## hafnium(IV) silicate [No. 65]
GW (G₀W₀@PBE) results
calculated E_g (direct): 3.763 eV

## Zr2Sn2S7Se [No. 156], at 0.5 GPa
HSE06@PBE results
calculated E_g (direct): 2.115 eV

## Sc2AlN3 [No. 71], (001) biaxial strain, ε_∥ = +1%, ε_⊥ = 0
r2SCAN results
calculated E_g (direct): 2.094 eV

## La2O3 [P6/mmm], +1% biaxial strain in the (0001) plane
HSE06@PBE results
calculated E_g (direct): 3.486 eV
measured: La2O3 (C-form, Ia-3): optical gap 5.6 eV (film, onset of strong absorption, UV absorption edge)

## ZrTi3O8 [Immm]
LAK results
calculated E_g (direct): 2.615 eV

## Hf3ZrO8 [P-4m2]
HSE06@PBE results
calculated E_g (direct): 6.380 eV

## ordered Ba0.5Sr0.5O [No. 166], -4.5% biaxial strain parallel to (0001)
WC results
calculated E_g (direct): 2.400 eV

## MgPbZnS3 [No. 156]
HSE03 results
calculated E_g (direct): 2.190 eV

## alpha-PbO2-type tin(IV) oxide [No. 60]
LDA+U results
calculated E_g (direct): 0.660 eV
measured: SnO2 (Pbcn): band gap 3.74 eV (film, optical transmission)

## NaBaZrBiO6 [No. 216], +1% biaxial strain parallel to (001)
HSE06@PBE results
calculated E_g (direct): 2.996 eV

## In3Al3P4As2 [No. 8]
HSE06@PBE results
calculated E_g (direct): 1.877 eV

## Ge4SSeTe2, isolated sheet, in-plane ε_xx = ε_yy = +3.2%
HSE06@PBE results
calculated E_g (direct): 1.278 eV

## HfSi3O8 [No. 12]
HSE06@PBE results
calculated E_g (direct): 5.513 eV

## CsCl-type CsI [Pm-3m], at 3 GPa
PBEsol+D3(BJ) results
calculated E_g (direct): 3.547 eV
measured: CsI (Pm-3m) at ambient pressure: band gap 6.2 eV

## marcasite-type OsP2 [Pnnm]
GW (G₀W₀@PBE) results
calculated E_g (direct): 1.190 eV

## Mo2SSe2Te [No. 156], -1.5% biaxial strain parallel to (0001)
HSE06@PBE results
calculated E_g (direct): 1.831 eV

## plumbous fluoride [No. 19], at the lattice parameters of SnF2
HSE06@PBE results
calculated E_g (direct): 5.586 eV
measured: unstrained PbF2 (cubic, Fm-3m): band gap 5.0 eV

## LuAlTa2O8 [P2]
r2SCAN0 results
calculated E_g (direct): 6.644 eV

## CdZnSn2O6 [No. 146], +3% biaxial strain parallel to (10-10)
HSE06@PBE results
calculated E_g (direct): 2.756 eV

## Sb2Se2Te [R-3m], -1% uniaxial strain along [1-100]
PBE+D3(BJ) results
remark: doubtful: the gap is so narrow that the bands may be crossed or inverted
calculated E_g (direct): 0.137 eV

## InSc2BN4 [No. 8], +1.5% biaxial strain parallel to (010)
r2SCANh results
calculated E_g (direct): 1.696 eV

## Al3SbAs2 [No. 156], (0001) biaxial strain, ε_∥ = -4.5%, ε_⊥ = 0
B3PW91 results
calculated E_g (direct): 2.017 eV

## WMoS2Se2 [No. 187], (0001) biaxial strain, ε_∥ = -4.5%, ε_⊥ = 0
PBE+D3(BJ) results
calculated E_g (direct): 1.257 eV
measured: WMoS2Se2 (alloy, P63/mmc): optical gap 1.74 eV (nanostructure, UV-Vis absorbance)

## ordered In0.25Al0.75As [No. 215], +0.75% [001] uniaxial strain
B3LYP results
calculated E_g (direct): 2.372 eV

## ordered In0.75Ga0.25P [No. 215], -3% [110] uniaxial strain
r2SCAN results
calculated E_g (direct): 0.961 eV
measured: In0.75Ga0.25P (P63mc): band gap 1.6 eV (nanostructure, 10 K, photoluminescence assigned to band-to-band emission)

## ordered Sn0.2Si0.3Ge0.5 [No. 44], +3% [010] uniaxial strain
LDA results
remark: doubtful: the gap is so narrow that the bands may be crossed or inverted
calculated E_g (direct): 0.220 eV

## MgBi2SnO6 [Cm], on the lattice of MnBi2SnO6
r2SCAN results
calculated E_g (direct): 3.259 eV

## calcium difluoride [No. 26], [100]–[010] shear strain: +3.38%
HSE06@PBE results
calculated E_g (direct): 8.926 eV
measured: unstrained CaF2 (Fm-3m): smallest direct gap 12.1 eV (far-UV reflectance)

## Ca2ZrTiO6 [No. 225]
PBE results
calculated E_g (direct): 2.421 eV

## Zn2STe [P3m1]
LDA results
calculated E_g (direct): 0.226 eV

## titanium orthosilicate [No. 186]
HSE03 results
calculated E_g (direct): 5.377 eV

## RbAgAu6S4 [No. 8]
HSE06@PBE results
calculated E_g (direct): 1.728 eV